Computed values

formula & symmetry & case & observed & functional & remark & result \\
\hline
LiBi$_5$V$_4$O$_{18}$ & Cm, No. 8 & - & - & PBE+U & - & formation energy -2.07 eV/atom \\
PbSnPAs & R3m, No. 160 & - & - & PBE & - & density 5.951 g/cm³; mean distance to the nearest neighbour 2.713 Å; lattice constant a 4.741 Å; lattice constant c 18.57 Å; mean distance from the As site to its 4 nearest neighbours 2.804 Å \\
In2GaAl3N6 & Cm & -0.75% biaxial strain in the (001) plane & - & PBEsol & - & longest distance from N to its first shell of neighbours 2.155 Å; strain normal to the (001) plane 0.622 % \\
Ba$_2$VNbO$_6$ & P4/mmm, No. 123 & uniaxial strain ε = +0.75% along [001] & - & PBEsol & - & magnetic moment 0.16 μB/atom \\
WReO$_6$ & Pmma, No. 51 & in the WMoO$_6$ lattice & - & PBEsol & - & mean distance to the nearest neighbour 1.888 Å; mean distance from the Re site to its 6 nearest neighbours 1.886 Å \\
SrTaNb$_2$O$_6$ & Amm2, No. 38 & uniaxial strain ε = +1.6% along [001] & - & PBE & - & density of states within about 0.2 eV of the Fermi level 0.296 states/eV per atom \\
WMn$_3$Co$_4$P$_4$ & Pm, No. 6 & under biaxial strain of +0.75% in the (100) plane & - & PBE & - & magnetic moment 0.85 μB/atom \\
SrSnTi$_2$O$_6$ & P4mm, No. 99 & - & - & MACE-MPA-0 (machine-learned potential) & doubtful: it relaxed to a cell whose proportions differ from the given one's by over 8% & volume 13.6 Å³/atom \\
W$_3$Ag & P2/m, No. 10 & - & - & r2SCAN & doubtful: it includes the strain energy of another functional's geometry & formation energy 0.52 eV/atom \\
Si3GeSn2 & Imm2 & - & - & MACE-MPA-0 (machine-learned potential) & without LO-TO splitting & highest zone-center phonon 313 cm-1 \\
GaGeN2 & P63/mmc & - & - & revPBE & doubtful: it includes the strain energy of another functional's geometry & formation energy 0.56 eV/atom \\
WC-type molybdenum phosphide & - & - & - & rSCAN & - & density of states within about 0.2 eV of the Fermi level 0.381 states/eV per atom; mean Fermi velocity 6.284 10⁵ m/s \\
InGaS$_2$ & - & nanosheet, uniaxial ε = +1% along the shortest lattice translation & - & PBEsol & - & electron affinity 4.37 eV \\
zinc-blende mercuric oxide & - & - & - & MACE-MPA-0 (machine-learned potential) & - & shear modulus (Hill average) 5.23 GPa; Young's modulus (Hill average) 15.37 GPa; elastic constant C11 83.30 GPa; elastic constant C12 80.74 GPa; elastic constant C44 11.98 GPa; Poisson's ratio (Hill average) 0.469 \\
PtAgCu$_2$ & R-3m, No. 166 & uniaxial strain ε = +0.8% along [0001] & - & vdW-DF-C09 & - & density of states within about 0.2 eV of the Fermi level 0.366 states/eV per atom \\
HfTaNb$_4$N$_6$ & Pm, No. 6 & uniaxial strain ε = -2.4% along [010] & - & r2SCAN & - & volume 10.7 Å³/atom \\
lead tellurite (PbTeO$_3$) & P2$_1$/m, No. 11 & uniaxial strain ε = -2% along [010] & - & HSE06@PBE & - & computed smallest direct gap 3.476 eV \\
w-BN & P63mc & +1% biaxial strain in the (0001) plane & unstrained BN (phase not stated): electronic permittivity 4.5 (optical dielectric constant) & PBE & - & lowest optical phonon at the zone centre (negative if imaginary) 472.6 cm⁻¹; mean electronic relative permittivity 4.570 \\
TaMoSeTe$_3$ & - & nanosheet & - & PBEsol & - & mean distance to the nearest neighbour 2.627 Å; height between the outermost atoms 3.712 Å; lattice constant a 3.502 Å; lattice constant b 6.065 Å; mean distance from the Ta site to its 6 nearest neighbours 2.705 Å \\
YAu$_2$Tl & Fm-3m, No. 225 & at a pressure of 0.5 GPa & - & PBEsol & - & density of states within about 0.2 eV of the Fermi level 0.423 states/eV per atom; mean Fermi velocity 8.793 10⁵ m/s \\
LaHfNO$_2$ & Pmma, No. 51 & - & - & MS2 & doubtful: it includes the strain energy of another functional's geometry & formation energy -2.90 eV/atom \\
Li2TaSbO6 & R3 & +4.5% shear strain between [0001] and [11-20] & - & HSE06@PBE & - & computed band gap 4.81 eV \\
CdI2-type hafnium disulfide & - & (0001) plane strained biaxially by -1.5%, remaining dimensions unchanged & - & PBE+D3(BJ) & - & energy relative to the unstrained cell 5.719 meV/atom; mean in-plane stress, positive in tension -2.782 GPa \\
2H-tungsten diselenide & - & under biaxial strain of +3% in the (0001) plane & unstrained WSe2 (P63/mmc): volume 20.26 Å³/atom (diffraction) & GFN1-xTB (tight binding) & - & volume 19.8 Å³/atom \\